crystal & symmetry & system & functional & remark & result & measured \\
\hline
Ti4Nb3Pt2 & - & slab cut parallel to the (10-10) plane, about 8 Å thick, orientation given in the ordered crystal's axes, with nickel in place of the outermost platinum & rev-vdW-DF2 & - & work function 3.94 eV & - \\
Co2PtNi3 & Amm2 & (010) slab, slab thickness = 6.4 Å & PET-OMat-S (machine-learned potential) & - & surface energy 2.27 J/m² & - \\
HgNO3I & Pnma & sheet, 2 layers & LDA & - & mean electron mass 0.93 electron masses & - \\
Ni9Ga3BC2 & P-3m1 & - & PBEsol+DMFT & - & largest lasting moment of a d shell in the paramagnet 0.049 μB; largest instantaneous moment of a d shell 1.039 μB; mass enhancement of the quasiparticles 1.234 & - \\
ThPo2Br2 & C2/m & (001) slab, slab thickness = 13.5 Å & PBEsol & - & ionization potential 4.89 eV & - \\
Pt3AgGa2 & P4/mmm & - & PBEsol & - & elastic constant C33 235.7 GPa; elastic constant C44 35.02 GPa; Poisson's ratio (Hill average) 0.394; longitudinal speed of sound in a polycrystal 4.018 km/s; transverse speed of sound in a polycrystal 1.678 km/s; elastic Debye temperature 229.4 K & - \\
Si2SSe3 & Cm & - & PET-OMat-S+D3(BJ) (machine-learned potential) & - & energy of formation -0.47 eV per atom & - \\
MgScNiCu & F-43m & - & r2SCAN & - & density of states within about 0.2 eV of the Fermi level 0.642 states/eV per atom; mean Fermi velocity 5.576 10⁵ m/s & - \\
SrRuP2O8 & C2/m & - & LDA & - & energy of formation -2.48 eV per atom & - \\
Na3N & Pm-3m & - & r2SCAN & - & lattice constant a 4.713 Å; density 1.316 g/cm³; mean distance to the nearest neighbour 2.357 Å; mean distance from Na to its 2 nearest neighbours 2.357 Å & a = 4.725 Å (293 K, diffraction) \\
Nb8Pt & - & (110) film, about 14 Å thick & PBEsol & - & lattice constant a 3.324 Å; lattice constant b 13.65 Å; mean distance to the nearest neighbour 2.766 Å; height between the outermost atoms 11.27 Å & - \\
SiSTe & P21/c & - & rev-vdW-DF2 & - & hole mass (harmonic mean over directions) 1.295 m_e; shear modulus (Hill average) 6.12 GPa; Young's modulus (Hill average) 16.09 GPa; Poisson's ratio (Hill average) 0.315 & - \\
Cs2PdAuO4 & Amm2 & neutral cesium interstitial, 32-site supercell, all Δμ = 0 relative to the elemental phases & r²SCAN-L & doubtful: it includes the strain energy of another functional's geometry & defect formation energy -1.91 eV & - \\
Y4Ag2InGa & R-3m & - & r2SCAN & - & energy of formation -0.53 eV per atom & - \\
Ag5Cu2 & C2/m & neutral Ag-on-Cu antisite, 35-atom cell, Cu-rich & PET-OMAD-S (machine-learned potential) & - & defect formation energy -0.02 eV & - \\
GeHfO3 & R3m & (11-20) slab, slab thickness = 11.5 Å & WC & - & electron affinity 2.60 eV & - \\
Ti3Pt2NiSi3 & P3m1 & (11-20) surface, 8.1 Å film & r²SCAN+rVV10 & - & electron affinity 4.12 eV & - \\
ordered ZrI0.5Br2.5 & Amm2 & neutral iodine vacancy defect, 32-site supercell, all Δμ = 0 relative to the elemental phases & LDA & doubtful: it includes the strain energy of another functional's geometry & defect formation energy 3.71 eV & - \\
Pd2Au6Al & C2/m & - & PBEsol & - & volume 16.1 Å³ per atom & - \\
ReSeTe & P-1 & isolated sheet, 2L & rVV10 & - & ionization potential 4.96 eV & - \\
BaCa2Au2 & I4/mmm & (100) slab, slab thickness = 7.2 Å & HSE06 & doubtful: it includes the strain energy of another functional's geometry & surface energy 0.46 J/m² & - \\
GeO2 & Pnma & (100) slab, slab thickness = 9.7 Å & EV93 & - & electron affinity 3.41 eV & - \\
NbO & Pm-3m & substitutional sulfur impurity at the oxygen site, 1 in every 12 substituted & OFR2 & - & density of states within about 0.4 eV of the Fermi level 0.415 states/eV per atom & - \\
InBi & P4/nmm & substitutional arsenic impurity at the bismuth site, 1 in every 16 substituted & HSE06 & - & substitution energy 0.09 eV & - \\
Ti2TaRu4Al & R3m & neutral tantalum vacancy defect, supercell of 32 atoms & HSE06 & - & density of states within about 0.4 eV of the Fermi level 0.368 states/eV per atom & - \\
HfSnS3Se & Imm2 & (110) slab, slab thickness = 5.2 Å & TASK & - & ionization potential 6.15 eV & - \\
eta-Ti3N2 & R-3m & (11-20) slab, slab thickness = 6.0 Å & LDA & - & work function 3.17 eV & - \\
NbMo2Pt & Ama2 & (110) slab, slab thickness = 10.2 Å & HSE06 & - & density of states within about 0.2 eV of the Fermi level 0.670 states/eV per atom & - \\
Rh3Sn & Fmmm & - & r2SCAN & - & elastic Debye temperature 366.3 K & - \\
ordered Sc0.5Al0.5N & P2/m & - & r²SCAN+D3(BJ)-ATM & - & calculated widest gap near the Fermi level 1.166 eV; calculated gap between filled and empty levels 1.166 eV & - \\
scheelite-type YVO4 & - & substitutional antimony impurity at the yttrium site, 1 in every 4 substituted & r²SCAN+D3(BJ)-ATM & - & substitution energy 7.73 eV & - \\
FePd3Cu & Cmcm & (001) surface, 3.9 Å film & LDA & - & work function 5.27 eV & - \\